Calculated properties

Within rev-vdW-DF2, Sn3SSe2Te3 [P3m1] is found to have an average volume per atom of 28.4 Å³ per atom.

Within DFT (PBEsol), Ru2Si [Fm-3m] is found to have an average volume per atom of 14.4 Å³ per atom.

PtCoNi2Si2 [P4mm] was studied in DFT (PBEsol), where its average volume per atom equals 11.8 Å³ per atom.

Mg5CdPt4Au2 [I4/mmm] (at 15 GPa) was studied in OFR2, where its average volume per atom equals 14.7 Å³ per atom.

LuRh2PtB [P4/mmm] was studied in PET-OMat-S (machine-learned potential), where its average volume per atom equals 14.8 Å³ per atom.

Within PET-OMat-S+D3(BJ) (machine-learned potential), CaFeOS [P21] (-1.2% biaxial strain in the (100) plane) is found to have an average volume per atom of 17.7 Å³ per atom. When unstrained CaFeOS (P63mc) is measured, the volume is 17.29 Å³/atom (293 K, diffraction).

CdSe [R3m] was studied in hybrid DFT (HSE06), where its average volume per atom equals 29.0 Å³ per atom. Experiment gives CdSe (P63mc) a volume of 28.05 Å³/atom (diffraction).

Li3Tl [Fm-3m] (+0.5% biaxial strain in the (111) plane) was studied in MS1, where its average volume per atom equals 18.0 Å³ per atom. Experiment gives unstrained Li3Tl (Fm-3m) a volume of 18.55 Å³/atom (diffraction).

Ca3BN3 [P4/mmm] was studied in DFT (PBEsol), where its average volume per atom equals 14.3 Å³ per atom. Measurements on it find a volume of 14.78 Å³/atom (diffraction).

CH4 [C2/c] (at 8 GPa) was studied in PBEsol+D3(BJ), where its average volume per atom equals 5.3 Å³ per atom.

Within hybrid DFT (HSE06), PtO2 [Pa-3] is found to have an average volume per atom of 9.7 Å³ per atom.

HfZrO4 [P-4m2] (1 + 1 superlattice) was studied in DFT (r2SCAN), where its average volume per atom equals 11.2 Å³ per atom.